formula; symmetry; case; measured; method; remark; result
Pd2Cu; I4/mmm, tetragonal; constrained to the Au2Cu lattice; -; DFT (PBEsol); without LO-TO splitting; highest zone-center phonon 173 cm-1
AgPdSn2; P4/mmm, tetragonal; constrained to the AgInSn2 lattice; -; BLYP; -; "density of states within about 0.2 eV of the Fermi level 0.500 states/eV per atom; mean Fermi velocity 5.643 10⁵ m/s"
CaCu4In; F-43m; -1.5% uniaxial strain along [001]; -; HSE03; -; lowest optical phonon at the zone centre (negative if imaginary) 98.40 cm⁻¹
MgGe2; R-3m, rhombohedral; -; -; DFT (PBEsol); -; "density of states within about 0.2 eV of the Fermi level 0.265 states/eV per atom; mean Fermi velocity 7.922 10⁵ m/s; shear modulus (Hill average) 28.51 GPa; Young's modulus (Hill average) 73.16 GPa; elastic constant C11 103.4 GPa; elastic constant C12 32.49 GPa"
Mg3Hf4Zr2; P-1; at 4 GPa; -; r2SCAN meta-GGA; -; lowest optical phonon at the zone centre (negative if imaginary) 82.32 cm⁻¹
Sr4Sb2O; I4mm, tetragonal; (001) in-plane biaxial strain of +2.4%; -; DFT (PBEsol); doubtful: two programs disagree under PBEsol; static dielectric constant 35.5
PbTe; P63/mmc, hexagonal; uniaxial strain ∥ [11-20]: +0.8%; -; GAM; -; lowest optical phonon at the zone centre (negative if imaginary) -56.03 cm⁻¹
InAl3PAs3; Pmm2; -; -; r2SCAN meta-GGA; -; "lattice constant a 4.050 Å; lattice constant b 4.050 Å; lattice constant c 11.47 Å; density 3.985 g/cm³; mean distance to the nearest neighbour 2.458 Å; shortest distance from As to its first shell of neighbours 2.451 Å"
HfVAl2; I4/mmm, tetragonal; -; -; r2SCAN meta-GGA; -; formation energy -0.31 eV/atom
NaCaInF6; P3, trigonal; -; -; HSE06+BSE; -; "binding energy of the lowest direct exciton 1.537 eV; energy of the lowest bright exciton 5.715 eV; refractive index at 589 nm with excitons 1.620"
ZnV2O6; C2, monoclinic; (100) in-plane biaxial strain of -1.5%; unstrained ZnV2O6 (C2/m): band gap 2.09 eV (powder, diffuse reflectance); B3LYP; -; theoretical band gap 4.25 eV
Hf6Nb2CrIn3; Cmmm, orthorhombic; -; -; MACE-MPA-0 (machine-learned potential); -; bulk modulus 111 GPa
TiVN2; C2/m, monoclinic; -; -; r2SCAN+rVV10; -; volume 9.0 Å³/atom
NbPd4; I4/m, tetragonal; -; -; DFT (PBEsol); -; "density of states within about 0.2 eV of the Fermi level 0.785 states/eV per atom; shear modulus (Hill average) 79.60 GPa; Young's modulus (Hill average) 212.9 GPa; elastic constant C11 304.6 GPa; elastic constant C12 157.7 GPa; elastic constant C13 187.6 GPa"
Li3SbSe3S; Cm, monoclinic; -; -; r2SCAN meta-GGA; -; lowest optical phonon at the zone centre (negative if imaginary) 65.15 cm⁻¹
Ag4CaAs2; R-3m, rhombohedral; constrained to the Ag4CaSb2 lattice; -; r2SCAN meta-GGA; without LO-TO splitting; highest zone-center phonon 142 cm-1
Co2AsPO8; P-1, triclinic; -; -; r2SCAN+D3(BJ); -; formation energy -1.47 eV/atom
NiPtF6; R-3, rhombohedral; (10-10) in-plane biaxial strain of +0.75%; -; SevenNet-0 (machine-learned potential); -; lowest optical phonon at the zone centre (negative if imaginary) 124.7 cm⁻¹
MgMoRu2; P4/mmm, tetragonal; -; -; DFT (PBEsol); -; theoretical band gap 0.00 eV
AlVGe; P4/nmm, tetragonal; -; -; SevenNet-l3i5 (machine-learned potential); without LO-TO splitting; highest zone-center phonon 364 cm-1
Sn3S2SeTe3; R3, rhombohedral; -; -; optB86b-vdW; doubtful: it includes the strain energy of another functional's geometry; formation energy -0.23 eV/atom
InGa3As2N2; Pm; -; -; PET-OMAD-S (machine-learned potential); -; "longitudinal speed of sound in a polycrystal 4.966 km/s; transverse speed of sound in a polycrystal 2.574 km/s; elastic Debye temperature 331.2 K"
HfPtSSe3; P3m1, trigonal; ε_biax = +4.5% in the (0001) plane, all other strains zero; -; rVV10; -; "energy relative to the unstrained cell 44.58 meV/atom; mean in-plane stress, positive in tension 6.173 GPa"
Co3PdGeSi3; R3; -; -; DFT (PBEsol); -; volume 11.7 Å³/atom
La2IrAg; R3m, rhombohedral; -; -; PET-OMat-S (machine-learned potential); -; "shear modulus (Hill average) 19.48 GPa; Young's modulus (Hill average) 51.27 GPa; elastic constant C11 70.36 GPa; elastic constant C12 39.21 GPa; elastic constant C13 31.34 GPa; elastic constant C33 73.51 GPa"
Fe5Sn; P-3m1, trigonal; -; -; HSE06 hybrid DFT; without LO-TO splitting; highest zone-center phonon 305 cm-1
SnS2; Pbca, orthorhombic; constrained to the ZrS2 lattice; -; r2SCAN meta-GGA; -; lowest optical phonon at the zone centre (negative if imaginary) 50.87 cm⁻¹
Ca2BrF3; Pn-3m, cubic; -; -; r2SCAN+D3(BJ)-ATM; doubtful; hole mass (harmonic mean over directions) 1.121 m_e
In2SSe2; Imm2, orthorhombic; -; -; PBEsol+D4; -; formation energy -0.50 eV/atom
W4Pt; R-3m, rhombohedral; -; -; DFT (PBEsol); without LO-TO splitting; highest zone-center phonon 188 cm-1
ZnHgTe2; P3m1, trigonal; (11-20) in-plane biaxial strain of -1.5%; -; SevenNet-l3i5 (machine-learned potential); without LO-TO splitting; highest zone-center phonon 168 cm-1
WTi5C6; P-6m2; on the lattice of WMo5C6; -; DFT (PBEsol); -; density of states within about 0.4 eV of the Fermi level 0.497 states/eV per atom